Computed values

TaTe2 [R3m], at 6 GPa; vdW-DF-C09; average DOS within approximately ±0.2 eV of the Fermi level 0.848 states/eV per atom; average band velocity magnitude at EF 2.749 10⁵ m/s; shear modulus (VRH average) 42.35 GPa; VRH-averaged elastic modulus E 107.8 GPa; elastic tensor component C11 143.0 GPa; elastic tensor component C12 51.38 GPa
MnFe6 [C2/m], +3% uniaxial strain along [010]; PBEsol+DMFT (remark: not the ground state); largest long-lived d-shell local moment in the paramagnetic state 0.719 μB; largest equal-time local magnetic moment of any d shell 2.180 μB; mass enhancement m*/m 1.999
IrAlO4 [I41md], at 5 GPa; DFT (r2SCAN); lattice parameter along the a axis 6.228 Å; lattice constant c 5.950 Å; D_calc 8.151 g/cc; mean distance to the closest neighbouring atom 1.879 Å; d_min(Ir–first shell) 1.908 Å; maximum first-shell bond length around iridium 1.969 Å
Ge2Ga2Se5 [P-3m1]; r2SCAN+rVV10; D_calc 5.744 g/cc; mean distance to the closest neighbouring atom 2.629 Å; lattice parameter along the a axis 3.802 Å; lattice constant c 15.69 Å; mean distance between the Se site and its first-shell neighbors 2.704 Å
AgP2VS6 [P2/c]; rev-vdW-DF2; volume 20.0 Å3/atom; vs experiment: volume 20.47 Å³/atom (diffraction)
Zr3Fe8Zn [R3m], spins ferromagnetic; DFT (PBEsol); volume 13.2 Å3/atom
W3MoS8 [P-6m2]; rev-vdW-DF2; calculated E_gap 0.90 eV; vs experiment: Mo0.25W0.75S2 (alloy, P63/mmc): band gap 2.27 eV (1 layer, 300 K, scanning tunnelling spectroscopy)
Na2Ba2UO2S4 [P-1]; DD-r2SCANH; calculated E_gap 3.12 eV
Y2SiGe [Amm2]; DFT (PBEsol); ΔEf -0.95 eV per atom
C20H16Br2 [P-1], at 3 GPa; HSE06+D3; calculated E_gap 3.92 eV
HfRh [P4/mmm]; DFT (PBEsol); ΔEf -0.85 eV per atom; vs experiment: HfRh (Pm-3m): formation enthalpy -191.6 kJ/mol (experimental value quoted from Topor and Kleppa)
ScBi2Se4 [R-3m]; rVV10; ΔEf -0.71 eV per atom